First-principles data

r²SCAN predicts that Ag2TeF6 (space group P-31m) (remark: doubtful: it relaxed to a cell whose proportions differ from the given one's by over 8%) has a frequency of the lowest Γ-point optical mode (negative values denote imaginary frequencies) of -135.4 1/cm.
GFN1-xTB (tight binding) predicts that ordered Ge0.3Si0.7 (space group I-4m2) has a frequency of the lowest Γ-point optical mode (negative values denote imaginary frequencies) of 66.10 1/cm.
GGA-PBEsol gives AlInGa2As3Sb (space group Amm2) (biaxial ε∥ = +4.5%, (001) plane) a frequency of the lowest Γ-point optical mode (negative values denote imaginary frequencies) of 33.18 1/cm.
r²SCAN gives Al3GaSi2O10 (space group Pnn2) a frequency of the lowest Γ-point optical mode (negative values denote imaginary frequencies) of 109.5 1/cm, a one-third of the trace of the high-frequency dielectric tensor of 2.755 and a polarization-averaged long-wavelength refractive index of 1.660.
MACE-MPA-0 (machine-learned potential) predicts that CoPdSn4 (space group P4/mmm) has a frequency of the lowest Γ-point optical mode (negative values denote imaginary frequencies) of 62.35 1/cm.
PET-OMat-S+D3(BJ) (machine-learned potential) predicts that HgCdS2 (space group Cm) has a frequency of the lowest Γ-point optical mode (negative values denote imaginary frequencies) of 24.00 1/cm.
PET-OMAD-S (machine-learned potential) gives Y6InBiO2 (space group Fm-3m) (+1% uniaxial strain along [110]) a frequency of the lowest Γ-point optical mode (negative values denote imaginary frequencies) of 80.29 1/cm.
r²SCAN predicts that ordered Mg0.75Cd0.25Te (space group P-43m) has a frequency of the lowest Γ-point optical mode (negative values denote imaginary frequencies) of 46.27 1/cm, a mean phonon thermal conductivity κph at a temperature of 300 K of 7.733 W m⁻¹ K⁻¹ and an average κL at 300 K (isotopically pure) of 7.972 W m⁻¹ K⁻¹.
r²SCAN predicts that In6BP4As3 (space group R3m) has a frequency of the lowest Γ-point optical mode (negative values denote imaginary frequencies) of 29.33 1/cm.
PET-OMat-S (machine-learned potential) gives PdNi2Al (space group P4/mmm) (uniaxial strain ε = -0.5% along [001]) a frequency of the lowest Γ-point optical mode (negative values denote imaginary frequencies) of 145.9 1/cm.
r²SCAN gives In2Ga2AsP2Sb (space group P2) (under 2 GPa) a frequency of the lowest Γ-point optical mode (negative values denote imaginary frequencies) of 55.19 1/cm.
SevenNet-l3i5+D3(BJ) (machine-learned potential) gives Hg2Zn3Se4Te (space group R3m) (biaxial ε∥ = -1%, (0001) plane) a frequency of the lowest Γ-point optical mode (negative values denote imaginary frequencies) of 17.59 1/cm.
GGA-PBEsol predicts that Pb2LaNbO6 (space group I4/m) has a frequency of the lowest Γ-point optical mode (negative values denote imaginary frequencies) of -135.5 1/cm, a one-third of the trace of the high-frequency dielectric tensor of 7.036 and a polarization-averaged long-wavelength refractive index of 2.652.
GGA-PBEsol predicts that CdGaAsO (space group R3m) has a frequency of the lowest Γ-point optical mode (negative values denote imaginary frequencies) of 58.22 1/cm.
r²SCAN predicts that BaMnWO6 (space group P312) (under uniaxial strain of +2% in the [11-20] direction, other dimensions fixed) has a frequency of the lowest Γ-point optical mode (negative values denote imaginary frequencies) of 66.16 1/cm.
PET-MAD-S 1.6 (machine-learned potential) gives KAg3Se2 (space group P-3m1) a frequency of the lowest Γ-point optical mode (negative values denote imaginary frequencies) of 37.31 1/cm, a mean phonon thermal conductivity κph at a temperature of 300 K of 0.455 W m⁻¹ K⁻¹, a basal-plane (⊥ c) lattice thermal conductivity at T = 300 K of 0.562 W m⁻¹ K⁻¹, a κL,c(300 K) of 0.242 W m⁻¹ K⁻¹ and an average κL at 300 K (isotopically pure) of 0.456 W m⁻¹ K⁻¹. In experiments on KAg3Se2 (C2/m), the thermal conductivity is 0.4 W/(m K) (295 K, approximate value from the abstract).
r²SCAN predicts that Ag2CdGeSe3Te (space group Cm) (+1.6% biaxial strain in the (010) plane, other dimensions held) has a frequency of the lowest Γ-point optical mode (negative values denote imaginary frequencies) of 30.71 1/cm.
r²SCAN predicts that CaYAsS (space group R3m) has a frequency of the lowest Γ-point optical mode (negative values denote imaginary frequencies) of 138.7 1/cm, a mean phonon thermal conductivity κph at a temperature of 300 K of 7.529 W m⁻¹ K⁻¹, a basal-plane (⊥ c) lattice thermal conductivity at T = 300 K of 8.367 W m⁻¹ K⁻¹, a κL,c(300 K) of 5.852 W m⁻¹ K⁻¹ and an average κL at 300 K (isotopically pure) of 7.639 W m⁻¹ K⁻¹.
PET-OMAD-S (machine-learned potential) predicts that Ir3CuAl4 (space group P4/mmm) has a frequency of the lowest Γ-point optical mode (negative values denote imaginary frequencies) of 77.87 1/cm.
MACE-MPA-0+D3(BJ) (machine-learned potential) gives Ba2GeSiN4 (space group I-4) a frequency of the lowest Γ-point optical mode (negative values denote imaginary frequencies) of 95.38 1/cm.
rVV10 predicts that BeMgSn2P4 (space group I-42m) (at the lattice parameters of BeMgSn2As4) has a frequency of the lowest Γ-point optical mode (negative values denote imaginary frequencies) of 87.93 1/cm.
PET-OMat-S (machine-learned potential) gives Mn5Fe (space group P-62m) (under +2.25% shear between [11-20] and [1-100]) a frequency of the lowest Γ-point optical mode (negative values denote imaginary frequencies) of 154.6 1/cm.
optB88-vdW gives AuRhO2 (space group R-3m) a frequency of the lowest Γ-point optical mode (negative values denote imaginary frequencies) of 97.87 1/cm.
PBEsol+SOC predicts that KIrS2 (space group R3m) (uniaxial strain ε = -1.5% along [0001]) has a frequency of the lowest Γ-point optical mode (negative values denote imaginary frequencies) of 109.2 1/cm.